{"formula": "ordered Mg0.5Zn0.5S", "sg": "P3m1, trigonal", "case": "3 + 3 superlattice", "xc": "DFT-PBEsol", "mean atomic volume [Å3/atom]": 20.8}
{"formula": "SnInAu2Ag4", "sg": "P3m1, trigonal", "case": "1 + 1 superlattice", "xc": "DFT-r2SCAN", "mean density of states in a window of roughly ±0.4 eV centred on E_F [states/eV per atom]": 0.282}
{"formula": "Ir2Nb2SiGe", "sg": "P-6m2, hexagonal", "xc": "DFT-PBEsol", "bulk modulus B [GPa]": 252}
{"formula": "Cr", "sg": "Im-3m", "expt.": "volume = 11.99 Å³/atom (diffraction)", "xc": "BEEF-vdW", "mean atomic volume [Å3/atom]": 11.6}